{"formula": "GaInP2", "sg": "P3m1, no. 156", "case": "(11-20) slab, film 8.1 angstroms in thickness", "xc": "GGA-PBE", "⟨dNN⟩ [angstrom]": 2.405, "distance between the top and bottom atomic planes of the slab [angstrom]": 6.733, "shortest interatomic distance [angstrom]": 2.327}
{"formula": "rutile TiO2", "case": "(110) slab, film 6.4 angstroms in thickness", "xc": "LDA", "VBM depth below vacuum [eV]": 7.79, "expt.": "ionisation energy 8.2 eV ((110) face)"}